PET-OMat-S+D3(BJ) (machine-learned potential) predicts that KMgAuSe2 in P2/c has a volume of 26.4 Å³ per atom. r2SCAN+D3(BJ)-ATM predicts that H₂Mg₂O₃ in P3̄m1, no. 164 (uniaxially strained by -1% along [112̄0]) has a volume of 8.3 Å³ per atom. CHGNet 0.3.0 (machine-learned potential) predicts that C₅CrSi₃Ti in P3m1, no. 156 (-1% (0001) biaxial strain) has a volume of 10.8 Å³ per atom. r2SCAN+rVV10 predicts that the Ti-Ir-Co-Al compound TiIrCoAl in F4̄3m, no. 216 (at a pressure of 16 GPa) has a volume of 12.5 Å³ per atom. CHGNet 0.3.0+D3(BJ) (machine-learned potential) gives Be₅MgS₂Te₄ in P3m1, no. 156 (uniaxially strained by -1.5% along [0001]) a volume of 20.3 Å³ per atom. optB88-vdW gives Ag₂S₄SiSr in I222, no. 23 a volume of 22.4 Å³ per atom. HSE gives magnesium lanthanum titanium oxide (MgLa₂TiO₆) in C2/m, no. 12 a volume of 12.1 Å³ per atom. In the lab, MgLa2TiO6 (P21/c) shows a volume of 12.10 Å³/atom (diffraction). MS0 gives IrPS in P2₁3, no. 198 a volume of 14.9 Å³ per atom. MS-B86bl predicts that La2CuSi in Pmmm has a volume of 24.7 Å³ per atom. WC gives Al₄PbSSb₄ in R3m, no. 160 a volume of 30.6 Å³ per atom. HSE06+D3(BJ) gives GaI₂InSe₂ in Cm, no. 8 (+1.5% (010) biaxial strain) a volume of 32.0 Å³ per atom. GGA-PBEsol predicts that barium platinum telluride (BaPtTe) in P6₃/mmc, no. 194 has a volume of 28.3 Å³ per atom. PET-OMat-S (machine-learned potential) predicts that the V-Ir-Co compound V₆IrCo in Pm3̄, no. 200 has a volume of 13.2 Å³ per atom. GGA-PBEsol predicts that cesium nitrate in R3m, no. 160 has a volume of 20.5 Å³ per atom. In experiments on CsNO3 (P31), the volume is 18.00 Å³/atom (diffraction). MACE-MPA-0+D3(BJ) (machine-learned potential) gives magnesium cadmium zinc sulfide (MgCd₂Zn₂S₅) in Imm2, no. 44 a volume of 22.2 Å³ per atom. PBEsol+D3(BJ) gives magnesium cadmium zinc selenide (Mg₂CdZn₂Se₅) in R3m, no. 160 (+1% (0001) biaxial strain) a volume of 25.0 Å³ per atom.